optB88-vdW gives PbSrTi2O6 (P4/mmm) (remark: doubtful) a hole mass (harmonic mean over directions) of 1.491 m_e.

HSE gives NbMoAs3 (C2/m) (-0.8% (100) biaxial strain) a calculated band gap of 0.00 eV.

r²SCAN gives Sn4CoNi (I422) a formation energy of 0.03 eV per atom.

MACE-MPA-0 (machine-learned potential) gives ordered In0.8Ga0.2As (R-3m) a lowest optical phonon at the zone centre (negative if imaginary) of 41.87 cm⁻¹.

r²SCAN gives MoCuO4 (Cmmm) a bulk modulus of 113 GPa. As measured, MoCuO4 (γ, P-1) has a bulk modulus of 68 GPa (third-order Birch-Murnaghan fit, B' = 3.1, high-pressure powder XRD).

r²SCAN gives Sc2TiO (P63/mmc) (+2% biaxial strain in the (0001) plane, other dimensions held) a mean distance to the nearest neighbour of 2.474 Å, a shortest distance from O to its first shell of neighbours of 2.279 Å and a longest distance from O to its first shell of neighbours of 2.279 Å.

SOGGA11 gives CrAsSiO (Pmma) a density of states within about 0.2 eV of the Fermi level of 0.470 states/eV per atom, a spin polarisation near the Fermi level of 14.86 % and a largest spin moment on one atom of 2.446 μB.

r²SCAN gives Ta2Se3 (P21/m) (+0.5% uniaxial deformation along [100]) a volume of 20.4 Å³ per atom.

HSE12s+SOC gives IrNiCu2 (C2/m) (+2% biaxial strain in the (100) plane) a calculated band gap of 0.00 eV.

r²SCAN predicts that CoFeTaTi (F-43m) ((001) plane strained biaxially by -3%, remaining dimensions unchanged) has a magnetic moment of 0.45 μB per atom.

GGA-PBEsol predicts that CrGaB2O6 (R-3) (spins parallel) has a volume of 8.6 Å³ per atom.

SevenNet-l3i5 (machine-learned potential) predicts that NbKO3 (P4mm) has a formation energy of -2.45 eV per atom. When NbKO3 (orthorhombic perovskite, Amm2) is measured, the formation enthalpy is -1336 kJ/mol (powder, 298 K, oxide melt solution calorimetry with thermochemical cycle).

BEEF-vdW gives VYOSe2 (C2/m) (opposite spins on successive (001) layers) (remark: doubtful: it includes the strain energy of another functional's geometry) an energy relative to the ferromagnetic start of 36.03 meV per V atom.

WC gives SnZrPb2O6 (P4/mmm) a calculated smallest direct gap of 2.230 eV.

GGA-PBEsol gives MnHf2 (I4/mmm) (fixed Ta2Mn cell) a density of states within about 0.2 eV of the Fermi level of 1.204 states/eV per atom, a mean Fermi velocity of 2.909 10⁵ m/s, a shear modulus (Hill average) of 62.84 GPa, a Young's modulus (Hill average) of 171.2 GPa, an elastic constant C11 of 352.7 GPa and an elastic constant C12 of 126.3 GPa.

r²SCAN gives ZnPb2S2Se (Cmc21) (fixed Cd2ZnS2Se cell) (remark: doubtful) a hole mass (harmonic mean over directions) of 0.407 m_e.

GGA-PBEsol gives Nb7V2 (C2/m) (2 GPa) a volume of 16.4 Å³ per atom.

PET-OMAD-S (machine-learned potential) predicts that BiAu2Se (R-3m) has a shear modulus (Hill average) of 18.31 GPa, a Young's modulus (Hill average) of 51.41 GPa, an elastic constant C11 of 119.7 GPa, an elastic constant C12 of 64.56 GPa, an elastic constant C13 of 85.44 GPa and an elastic constant C33 of 95.63 GPa.

r²SCAN predicts that Al4NiCoPt2 (P4mm) has a formation energy of -0.78 eV per atom.

OFR2 predicts that β-Nb2C has a calculated band gap of 0.00 eV. Measurements on NbC0.5 (alloy, orthorhombic) find a band gap of 0 eV (a metal, no gap).

TM predicts that FeCoPb (P63/mmc) has a magnetic moment of 1.26 μB per atom.

r²SCAN gives Sc2PBi (P63/mmc) a lattice constant a of 3.926 Å, a lattice constant c of 13.56 Å, a density of 6.051 g/cm³ and a mean distance to the nearest neighbour of 2.759 Å.

DFT-LDA predicts that AlFe3Mg2 (R-3m) (remark: without LO-TO splitting) has a highest zone-center phonon of 437 cm⁻¹.

r²SCAN predicts that Zr2HfSiO8 (Pmmn) has a density of 6.290 g/cm³, a mean distance to the nearest neighbour of 1.922 Å, a lattice constant a of 6.601 Å, a lattice constant b of 6.627 Å, a lattice constant c of 6.240 Å and a mean distance from the Zr site to its 6 nearest neighbours of 2.100 Å.